First-principles data

MACE-MPA-0 (machine-learned potential) predicts that SiV (space group Cmmm) has a V/N of 13.0 Å3/atom. EAM (force field) predicts that CoFeNiPt (space group Pmmm) (under an applied pressure of 4.5 GPa) has a V/N of 11.5 Å3/atom. MACE-MPA-0 (machine-learned potential) gives CoF₄Mn (space group Cmm2) (ε_[010] = +0.8%, uniaxial) a V/N of 13.4 Å3/atom. MACE-MPA-0 (machine-learned potential) gives C₈TaTi₆W (space group P2/m) (ε_[010] = -1.5%, uniaxial) a V/N of 10.2 Å3/atom. PBE predicts that BrClNa₂ (space group R3̄m) (+2% isotropic strain within the (101̄0) plane) has a V/N of 25.7 Å3/atom. WC gives O₆Pb₂SnTi (space group Amm2) (-0.5% isotropic strain within the (001) plane) a V/N of 13.3 Å3/atom. PET-OMAD-S+D3(BJ) (machine-learned potential) gives rock-salt AgCl (space group Fm-3m) (started as P21/m) a V/N of 19.3 Å3/atom. Experimentally, it has a volume of 21.33 Å³/atom (diffraction). SevenNet-0 (machine-learned potential) gives CuGaO2 (space group P3m1) a V/N of 12.3 Å3/atom. Experimentally, CuGaO2 (R-3m) has a volume of 11.32 Å³/atom (diffraction). PBE predicts that Fe₇Ni (space group Im3̄m) has a V/N of 11.6 Å3/atom. PET-MAD-S 1.6 (machine-learned potential) predicts that osbornite (NTi) (ε_[001] = -0.8%, uniaxial) has a V/N of 9.5 Å3/atom. In experiments on unstrained NTi (Fm-3m), the volume is 9.51 Å³/atom (diffraction). r2SCAN predicts that Ga₂InP₂Sb (space group I4̄m2) has a V/N of 24.8 Å3/atom. PBE+D3(BJ) gives S₃SeSnTi (space group P3m1) a V/N of 21.2 Å3/atom.